First-principles data

Compound, Symmetry, Case, Theory, Remark, Result, experiment
vanadium tungsten silicide V2WSi6, C222, uniaxial [001] strain of +1%, r2SCAN, -, longest distance from W to its first shell of neighbours 2.652 Å; mean transverse strain -0.214 %, -
HgAl2O4, P-42m, -, HSE06, doubtful: it includes the strain energy of another functional's geometry, formation energy -2.22 eV/atom, -
C5FeO5, C2/c, -, SevenNet-0+D3(BJ) (machine-learned potential), -, volume 14.8 Å³/atom, volume 16.01 Å³/atom (diffraction)
carbon ditelluride, Pnma, -, r2SCAN+D3(BJ), -, electron effective mass 0.83 m_e, -